Computed values

[HSEsol+SOC] LaYBi [I4/mmm]: electronic density of states near the Fermi level (within about 0.2 eV) = 0.824 states/eV per atom
[HSE06@PBE] monoclinic As4S3Te3 [Cm, No. 8]: computed minimum direct band gap = 0.853 eV
[r2SCAN] orthorhombic magnesium orthovanadate (Mg3V2O8) [Cmce, No. 64]: lattice parameter a = 6.031 Å, b = 11.44 Å, unit-cell parameter c = 8.290 Å; vs measured: a = 6.065, b = 11.442, c = 8.316 Å (orthorhombic, powder XRD, on the paper's own axes)
[HSE06] Pb5STe4 [C2/m]: lattice parameter a = 15.02 Å, b = 4.530 Å, unit-cell parameter c = 11.09 Å, crystal density = 7.982 g cm⁻³, mean nearest-neighbour distance = 3.134 Å, β (conventional cell) = 119.5 °
[r2SCAN] Sr5AgZn4 [P4/mmm]: V/N = 29.3 Å^3/atom
[LDA] monoclinic AsOF [P21/c, No. 14], magnesium substituting for arsenic (Mg(As)), 1 of 8 replaced: net spin magnetisation per cell = 1 Bohr magnetons, maximum site-projected spin moment = 0.428 Bohr magnetons
[GAM] Sr2CaAg6, (10-10) slab, thickness ≈ 7 Å, indexed as {11-20} in the underlying hexagonal cell: electron work function = 3.47 eV
[PBEsol] CaZnSi2O6 clinopyroxene, gallium substituting for silicon (Ga(Si)), 1 of 8 replaced: computed largest energy gap near the Fermi level = 3.892 eV, computed highest occupied to lowest unoccupied eigenvalue gap = 0.000 eV
[r2SCAN+D4] (100) tetragonal CdZn4O5 surface [I-4, No. 82], 14.7 Å thin film: surface energy = 1.69 J m⁻²
[BEEF-vdW] rock-salt InSe [Fm-3m], Ru substituting for In, 1 in 16: electronic density of states near the Fermi level (within about 0.4 eV) = 0.425 states/eV per atom
[HISS] (001) tetragonal AgIn4 surface [I4/m, No. 87], 7.3 Å thin film (remark: doubtful: the cell's symmetry or starting geometry may have kept it from a lower structure): electronic density of states near the Fermi level (within about 0.2 eV) = 0.401 states/eV per atom
[PBEsol] tetragonal MnNi2Zn [P4/mmm, No. 123], molybdenum substituting for manganese (Mo(Mn)), 1 of 8 replaced: lattice parameter a = 3.780 Å, unit-cell parameter c = 3.276 Å, average nearest-neighbor distance at the 12-coordinate dopant site = 2.573 Å, lattice volume change on a per-atom basis = 0.912 %
[GW (G0W0@r2SCAN)] Ba2ZrSnO6 [Fm-3m]: computed largest energy gap near the Fermi level = 6.272 eV, computed highest occupied to lowest unoccupied eigenvalue gap = 6.272 eV; vs measured: BaZr0.5Sn0.5O3 (alloy, Pm-3m): band gap 4.2 eV (UV-vis diffuse reflectance at room temperature)
[HSE06] rhombohedral Zn3Ga5 [R-3m, No. 166], neutral vacant zinc site (Va(Zn)), 32-atom supercell (remark: doubtful): electronic density of states near the Fermi level (within about 0.4 eV) = 0.329 states/eV per atom
[PBEsol] (110) orthorhombic Zr3CAs surface [Cmcm, No. 63], 10.0 Å thin film: electronic density of states near the Fermi level (within about 0.2 eV) = 0.768 states/eV per atom
[HSE06] monoclinic La4Y2C3Se3 [C2/m, No. 12]: formation energy from the elements = -1.22 eV/atom
[r2SCAN] tetragonal AlInN2 [P4/mmm, No. 123]: θD^el = 698.4 K
[r2SCAN] ZrTi2SnSe8, 2D sheet: electron affinity (EA) = 5.78 eV
[r2SCAN+D4] tetragonal GaAlSb2 [I-42d, No. 122]: harmonic average of the effective mass of holes over crystal directions = 0.138 m₀
[PBEsol] triclinic In2PSb [P1, No. 1], neutral vacant indium site (Va(In)) (site 2 of 4), 32-atom cell, μi = μi(pure element): formation energy E_f = 2.30 eV
[r2SCAN] trigonal BaTaRhO6 [P312, No. 149]: maximum site-projected spin moment = 1.002 Bohr magnetons
[PBEsol] orthorhombic Sc2CrSbO8 [Cmmm, No. 65], neutral lithium interstitial (Li(i)), 24-atom cell, μi = μi(pure element): formation energy E_f = -2.84 eV
[PBEsol] YVO3 [Pnma], (001) surface, 10.4 Å film: electron work function = 3.12 eV
[r2SCAN] (110) orthorhombic MnFe2Co surface [Pmm2, No. 25], 10.2 Å thin film: net magnetization = 2.79 μ_B/atom
[PET-MAD-S 1.6 (machine-learned potential)] monoclinic Mo7Ag [C2/m, No. 12], neutral vacant molybdenum site (Va(Mo)) (site 2 of 4), Ag-rich environment, 32 atoms per supercell: formation energy E_f = 2.83 eV
[SCAN] HfTeHI [R3m]: harmonic average of the effective mass of holes over crystal directions = 0.604 m₀
[r2SCAN+D3(BJ)] monoclinic HfZr3S8 [P2/m, No. 10]: lattice parameter a = 8.628 Å, b = 3.661 Å, unit-cell parameter c = 8.628 Å, crystal density = 4.331 g cm⁻³, mean nearest-neighbour distance = 2.552 Å, β (conventional cell) = 94.58 °
[PET-OMat-S (machine-learned potential)] monoclinic Hf2TeSe [Pc, No. 7]: compression modulus = 118 GPa
[HSE06] La2PdAs [Cmcm], (001) surface, 4.4 Å film: electronic density of states near the Fermi level (within about 0.2 eV) = 0.871 states/eV per atom
[HSE06] Sc5Si3 [P63/mcm], Bi substituting for Si, 1 in 12: electronic density of states near the Fermi level (within about 0.4 eV) = 0.454 states/eV per atom
[SOGGA11] triclinic In6GaPAs6 [P1, No. 1], neutral antisite gallium on the arsenic sublattice (Ga(As)) (site 3 of 6), 42-atom cell, μi = μi(pure element) (remark: doubtful: it includes the strain energy of another functional's geometry): formation energy E_f = 1.81 eV
[rev-vdW-DF2] Hf4GaSnN2 [P-6m2]: electronic density of states near the Fermi level (within about 0.4 eV) = 0.359 states/eV per atom